First-principles data

inward diffusion of H at the ferromagnetic Co(0001) surface, H at 2.1 at./nm², from its strongest binding site on the surface to its strongest within 2.15 Å below it, uncorrected for tunneling / r²SCAN+rVV10 + harmonic transition-state theory on rescaled rev-vdW-DF2 geometries and vibrations / log₁₀ rate constant (s⁻¹) at 200 °C: 1.2 / log₁₀ rate constant (s⁻¹) at 300 °C: 3.3 / log₁₀ rate constant (s⁻¹) at 400 °C: 4.7
gas-phase dissociative ionization e⁻ + SbMe2 → SbMe⁺ + CH3 + 2 e⁻ / B2GP-PLYP-D3(BJ)//ωB97X-D3(BJ) (remark: not checked against measurements) / thermodynamic energy threshold E_thr at 0 K: 10.11 eV
CoCl adsorbed on Co/Si-terminated CoSi(100) precovered with 15.4 Si per nm², 1.17 nm² cell / rev-vdW-DF2 / shortest Co–Si bond length between adsorbate and surface: 2.21 Å / shortest Co(adsorbate)–Co(surface) bond length: 2.60 Å / shortest Cl–Si bond length between adsorbate and surface: 2.47 Å / internal Co-Cl bond length of the adsorbate: 2.28 Å
layered hexagonal AlN doped with 4.17 cat% B, held flat, +2% biaxial strain relative to the wurtzite phase's (0001) plane, one Al46B2N48 SQS cell / r²SCAN+rVV10 (remark: not checked against measurements) / energy relative to the wurtzite film: 293.9 meV per formula unit
He–F pair (neutral atoms, isolated), in the lowest electronic state located / scalar-relativistic r²SCAN / energy of the second-lowest electron configuration found relative to the lowest at r = 1.6 Å: 0.77 eV / energy of the second-lowest electron configuration found relative to the lowest at r = 1.8 Å: 0.36 eV / energy of the second-lowest electron configuration found relative to the lowest at r = 2 Å: 0.17 eV / energy of the second-lowest electron configuration found relative to the lowest at r = 2.2 Å: 0.08 eV
the gas-phase ion-pair formation e⁻ + MoO2Cl(NH2) → MoO2Cl⁻ + NH2⁺ + e⁻ / r²SCAN-D4//ωB97X-D3(BJ) (remark: not checked against measurements; a ground state's spin is unsure) / thermodynamic energy threshold E_thr at 0 K: 12.68 eV
gaseous YCl2, name: yttrium dichloride / ωB97X-D3(BJ) / harmonic vibrational frequency of mode 1 of 3 (ascending order): 60 1/cm / harmonic vibrational frequency of mode 2 of 3 (ascending order): 358 1/cm / harmonic vibrational frequency of mode 3 of 3 (ascending order): 391 1/cm
low-density a-InGaZnO4 (ρ = 5.24 g/cm³), Ga atom (bonded to 5 O; 2.17 Å from the defect) at an O vacancy (charge 0; the missing O was bonded to 2 In and 1 Ga; nearest metals In at 1.7 Å, In at 1.8 Å, Ga at 2.2 Å, Ga at 2.9 Å and In at 3.4 Å) / r2SCAN meta-GGA (remark: not checked against measurements; a learned potential made the glass; with the core hole its sign may differ) / initial-state Ga 1s core-level binding energy shift relative to the Ga average in the defect-free film: 0.23 eV / initial-state gallium 1s core-electron binding energy minus that of the same atom without the defect: -0.36 eV
zirconium mononitride (space group Fm-3m), self-supporting film (orientation (111), thickness 0.66 nm), 5 atomic layers thick, Zr-terminated top and bottom, current in the [10-1] direction at 300 K / r2SCAN meta-GGA (remark: not checked against measurements; magnetic here, unlike the bulk, perhaps spuriously) / ballistic conductance per unit width at E − EF = -0.2 eV: 4.57 G₀/nm / ballistic conductance per unit width at E − EF = -0.1 eV: 5.58 G₀/nm / ballistic conductance per unit width at E − EF = +0.1 eV: 3.48 G₀/nm / ballistic conductance per unit width at E − EF = +0.2 eV: 3.70 G₀/nm
zinc-blende ZnSe (space group F-43m), Cr on Zn's site / r²SCAN with HSE06 band edges (remark: a charge may not be stable; this method missed its lab check) / most positive stable charge: 2 e
2L-PtS2 (antiparallel, AbC AcB → AbC BaC sliding), ε_biaxial = +2%, registry given bottom first, anions in caps / DFT-LDA (remark: not checked against measurements) / 2D elastic stiffness constant C11 of the monolayer: 86.0 N/m / 2D elastic stiffness constant C12 of the monolayer: 19.0 N/m
copper dialuminide (space group I4/mcm), Ti_Al + O_i defect complex, θ-phase supercell with 96 lattice sites / PBEsol on rescaled r²SCAN geometries (remark: not checked against measurements; the interaction reaches far, so further shells and periodic images may matter; only an order of magnitude, with no vibrational entropy) / equilibrium log₁₀[c_pair/(c1 c2)] in dilute solution at 100 °C (c1 and c2 for unpaired atoms, all concentrations per host atom): 1.6 / equilibrium log₁₀[c_pair/(c1 c2)] in dilute solution at 400 °C (c1 and c2 for unpaired atoms, all concentrations per host atom): 1.4
diplatinum silicide (space group I4/mmm), (001)-oriented surface, outer planes as cut: Pt2/Si/Pt2/Si at depths of 0.0/1.5/3.0/4.5 Å, axes: 4.0 × 4.0 × 6.0 Å / rev-vdW-DF2 (remark: not checked against measurements) / work function φ: 5.78 eV [experimental value: Pt2Si (I4/mmm): work function = 5.17 eV (photoemission in ultrahigh vacuum)]
gaseous Hf(SiH3)(NMe2)3 / PBE0-D3(BJ) / distance from the central Hf to the ligand Si atom: 2.749 Å / distance from the central Hf to the ligand N atom: 2.011 Å / IAO atomic charge at the Hf centre: 1.21 e / atoms-in-molecules (AIM) charge of the central Hf atom: 2.25 e
alpha-GeSe (space group Pnma), Ru on Ge's site / HSE06 hybrid DFT (remark: a charge may not be stable) / no-phonon line energy for hole trapping by the defect in charge state -1: 1.00 eV / Franck–Condon relaxation energy on hole trapping by the -1 charge state: 0.42 eV / mean phonon energy Eph for capture of a hole by the -1 charge state: 13 meV / Huang–Rhys factor S (lower bound, hole capture, q = -1): 32.7 / classical barrier height Eb for nonradiative h⁺ capture at q = -1: 0.20 eV / vertical emission energy for radiative hole capture by the -1 state: 0.58 eV
(100)-(2×1) Si0.5Ge0.5 with one Cl on each dimer atom, etch step Cl2(g) → Cl (near the surface, with no covalent bond to it) + Cl (on a further Si), with none of the surface's bonds parted (the first reaction of Cl2 near the Si-Si back bond of (*Si)SiCl3; once the site has reacted with 2 Cl2), surface unit cell of 1.22 nm² / r²SCAN+rVV10 (remark: this method missed its lab check on barriers; a higher saddle may lie on the way; a lower path may exist; another bond may react more easily; includes the strain of a crowded layer; one random arrangement of the alloy) / ΔE‡ relative to the adsorbed state: 1.04 eV / transition-state energy relative to the separated reactants: 0.84 eV / activation barrier in the reverse direction: 0.08 eV / max_(i<j) (Ej − Ei) along the reaction path: 1.04 eV
aluminum (space group Fm-3m), substitutional arsenic / RPBE + defect scattering theory / residual resistivity increase per at.% of defects, dilute limit: 1.77 μΩ cm per at.%
reaction CH2CHCHCO* + O* → CHCHCHCO* + OH* on the Rh(111) surface / RPBE//rev-vdW-DF2 / activation energy relative to the separately adsorbed reactants: 1.71 eV
alpha-Si3N4 (space group P31c), interstitial Cr / r2SCAN meta-GGA (remark: this charge state isn't settled) / shortest Cr–N bond length, q = -2: 2.07 Å
tantalum disilicide (space group P6222), titanium-on-silicon substitution, chemical potentials bounded by the elemental phases or spontaneous vacancy formation, competing compounds not considered / optB86b-vdW on r²SCAN geometries (remark: not checked against measurements) / heat of solution of bulk titanium at the Ta-rich limit: 0.16 eV / heat of solution of bulk titanium at the Si-rich limit: 0.84 eV
CClBr2⁻ + H dissociation channel of electron attachment to an isolated CHClBr2 molecule / r²SCAN-D4//ωB97X-D3(BJ) (remark: not checked against measurements) / thermodynamic energy threshold E_thr at 0 K: 1.55 eV
B at the metal/ceramic-type coincidence boundary joining Rh(111) to the Si-terminated (111) face of 3C-SiC, solute coverage 1 atom per 0.75 nm², 4:3 coincidence cell, 30° rotation, SiC strained 0.7% and 0.7% / r2SCAN meta-GGA (remark: not checked against measurements; an idealized interface, with no sites tried inside the SiC) / E_seg,min (from a bulk Rh interstitial site, negative if bound): -0.31 eV
a shorted capacitor of tetragonal (P4mm) BaTiO3 (001) between Pt(001) electrodes, 17 cation planes thick, ending in TiO2, at -3% biaxial strain, fcc Pt strained to fit the film, abrupt single-domain model / TASK on r²SCAN+rVV10 geometries (remark: the same calculation in HSE06 missed its lab check; a band edge is near the Fermi level in r2SCAN+rVV10, so carriers may spill into the film) / electron Schottky barrier height with polarization pointing away from the interface: 0.80 eV / electron SBH at the interface on the head side of the polarization vector: 0.12 eV / hole Schottky barrier height with polarization pointing away from the interface: 1.90 eV / Φp (P pointing toward the interface): 2.58 eV
Si dangling bond backed by two C and one N near the nitrided SiO2/4H-SiC(11-20) interface, 0.6 Å into the 4H-SiC from interface 1, total charge +1, reaction: Si-H + H on an anion → bare Si + H2 / HSE06 + transition-state theory with a kT/h prefactor (remark: one path at one site in one model; this method missed its lab check) / log₁₀ of the forward reaction rate (s⁻¹) including zero-point energy at 125 °C: -11.7 / log₁₀ of the forward reaction rate (s⁻¹) including zero-point energy at 400 °C: -1.4 / common logarithm of the zero-point-corrected back-reaction rate in s⁻¹ at 125 °C: 7.9 / common logarithm of the zero-point-corrected back-reaction rate in s⁻¹ at 400 °C: 10.2
single Sn-for-Ru substitution 4.3 Å under the terminating Al plane of RuAl(100) / RPBE on rescaled rev-vdW-DF2 geometries (remark: the same calculation in rev-vdW-DF2 missed its lab check on pure metals) / substitution energy E_sub (Sn from solid α-Sn, Ru to solid Ru): 1.34 eV
(OH + H)/Si(100)-(2×1) (1 OH and 1 H per dimer, all OH on the same side of the row), full inhibitor layer of butanethiol (bound by BuSH + OH* → C4H9S* + H2O), lateral cell area 1.18 nm², 3.4 molecules per square nanometre / HSE06-D3(BJ)//r²SCAN+rVV10 (remark: r2SCAN+rVV10 missed its lab check on layers' densities and losses; this layer may not form) / mean ΔE_rxn per molecule: -0.34 eV / ΔE for re-adding the most weakly bound molecule to the layer: -0.27 eV
Ta_6 cluster adsorbed on bare tetragonal W2N(001) adopting the β-Mo2N structure, most stable structure located, not reacted with the substrate / GGA-PBEsol (remark: the same calculation in r2SCAN+rVV10 missed its lab check; a larger cell may hold a lower, longer shape; rests on an intact structure that is metastable against reacting with the surface; the surface is metastable, as it has a lower form) / island binding energy per atom with respect to well-separated adatoms (> 0 if bound): 0.81 eV / adatom detachment energy (one atom, final state an isolated adatom): 0.98 eV / formation energy per atom relative to the bulk metal: 0.79 eV / Eb/n relative to isolated gas-phase atoms (positive = bound): 8.15 eV / E_frag (4 + 2 atoms, fragments adsorbed): 1.44 eV / E_frag (3 + 3 atoms, fragments adsorbed): 1.96 eV
wurtzite-type GaN with magnesium substituted on 12.5% and silicon on 12.5% of the cation sites, zero external stress, random alloy modelled by one Ga36Mg6Si6N48 SQS, no domain walls / r²SCAN+rVV10 / frozen-ion piezoelectric stress coefficient e33: -0.75 C/m² / piezoelectric tensor component e33, internal-displacement contribution: 1.63 C/m² / frozen-ion elastic constant C33: 462 GPa
nonpolar layered hexagonal Al0.75Sc0.25N in which the layers are held flat, zinc substitutes for 6.25% of the cations and 2.08% of the nitrogen sites are left empty to compensate, stress-free, Al33Sc12Zn3N47 SQS supercell, one configuration / r²SCAN+rVV10 / effective CN of Al: 4.5 / mean bond distance of Al to its bonded neighbours: 1.965 Å / effective CN of Sc: 4.8 / mean bond distance of Sc to its bonded neighbours: 2.101 Å / effective CN of Zn: 4.1 / mean bond distance of Zn to its bonded neighbours: 2.054 Å
aluminum vacancy at the aluminum-terminated (103) face of Al3Ti in the D022 structure, bulk-terminated, minimum-surface-energy termination / GGA-PBEsol (remark: the same calculation in r2SCAN missed its lab check on pure metals' adatoms; this ideal face wouldn't be stable in equilibrium) / activation energy for migration along [010]: 0.63 eV / activation energy for migration across [010]: 1.32 eV
gas-phase reaction GaF3(NH3) → GaF3 + NH3 / a collision-limit estimate on r²SCAN-D4//PBE0-D3(BJ) (remark: not checked against measurements) / upper-limit estimate of log10(k∞ / s⁻¹) at T = 200 °C: -0.1 / upper-limit estimate of log10(k∞ / s⁻¹) at T = 300 °C: 2.9 / upper-limit estimate of log10(k∞ / s⁻¹) at T = 400 °C: 5.0
gaseous C2F5CH=CH2, name: 3,3,4,4,4-pentafluoro-1-butene / ωB97X-D3(BJ) / net Hirshfeld charge on the CH2 fragment: 0.07 e / net Hirshfeld charge on the CH fragment: -0.03 e / q_min (Hirshfeld, one C atom without attached H): 0.11 e / highest Hirshfeld net atomic charge on one carbon with no bonded hydrogen neighbours: 0.19 e / lowest F Hirshfeld atomic charge: -0.07 e / highest Hirshfeld charge on any F atom: -0.06 e